Simulation summary

Nb9Ta2 (C2/m) / r2SCAN / volume per atom: 18 A^3/atom
HfAg2Ba2S5 (P-1) / PBEsol / volume per atom: 23 A^3/atom
MgCa4Te4S (Immm) / mBEEF / volume per atom: 30 A^3/atom
PtIr8 (I4/mmm) / MACE-MPA-0 (machine-learned potential) / volume per atom: 14 A^3/atom
PdZrSi (P-62m) / r2SCAN / volume per atom: 16 A^3/atom
Ti3HfSe8 (P-3m1) / r2SCAN+D3(BJ) / volume per atom: 23 A^3/atom
PtFeO3 (Cmmm) / r2SCAN / volume per atom: 11 A^3/atom
Hf2Ge (I4/mcm) / PBEsol / volume per atom: 19 A^3/atom
Nb10AgAu (C2/m) / PBEsol / volume per atom: 17 A^3/atom
FeCrNa6Si2C2O14 (Pm) / PBEsol (remark: not the ground state) / volume per atom: 12 A^3/atom
Ba2VO4 (I4/mmm) / PBEsol / volume per atom: 14 A^3/atom
AuHf4GeC2 (Amm2) / r2SCAN+D3(BJ)-ATM / volume per atom: 16 A^3/atom
Sc2ZrAlC (P4/mmm) / LDA / volume per atom: 17 A^3/atom
BeSiSb2 (I-42d) / SevenNet-l3i5+D3(BJ) (machine-learned potential) / volume per atom: 24 A^3/atom
Sc2SbTe (R3m) / PET-OMat-S (machine-learned potential) / volume per atom: 26 A^3/atom
ZnHgMg2SeS3 (Cm) / HSE06 / volume per atom: 23 A^3/atom
In3Hg2Ag3Te8 (P-4) / HISS / volume per atom: 34 A^3/atom
ZnMg3S4 (Fmm2) / SG4 / volume per atom: 22 A^3/atom
plutonium (Fddd) / PET-OMat-S (machine-learned potential) / volume per atom: 18 A^3/atom [experimental value: Pu (P21/m): volume 20.03 Å³/atom (diffraction)]
Al2AgMn (P4/mmm) / PBEsol / volume per atom: 14 A^3/atom
SnAuSb (Pbca) / PBEsol / volume per atom: 25 A^3/atom
cubic FeBaO3 (Pm-3m) / r2SCAN / volume per atom: 12 A^3/atom [experimental value: FeBaO3 (R3m): volume 13.08 Å³/atom (293 K, diffraction)]
AgCu4Pt (C2/m) / EAM (force field) (remark: doubtful: it relaxed to a cell whose proportions differ from the given one's by over 8%) / volume per atom: 13 A^3/atom
SnGe2 (C2/m) / PBEsol / volume per atom: 27 A^3/atom
rock-salt tantalum monocarbide (Fm-3m) / LDA / volume per atom: 11 A^3/atom [experimental value: volume 11.04 Å³/atom (diffraction)]
Al2Ga2In2PN5 (C2) / PET-OMat-S (machine-learned potential) / volume per atom: 14 A^3/atom
InCo8 (I4/mmm) / MACE-MPA-0 (machine-learned potential) / volume per atom: 12 A^3/atom
Zn12ZrHfY2 (P-6m2) / r2SCAN / volume per atom: 17 A^3/atom
Pb4SrSeS4 (Imm2) / PBEsol / volume per atom: 26 A^3/atom
Tl2BeGeTe4 (I-42m) / PET-OMat-S (machine-learned potential) / volume per atom: 31 A^3/atom
NiCu3ScLa (P3m1) / r2SCAN / volume per atom: 18 A^3/atom
LiMgLa2Rh2Si4 (C222) / rev-vdW-DF2 / volume per atom: 18 A^3/atom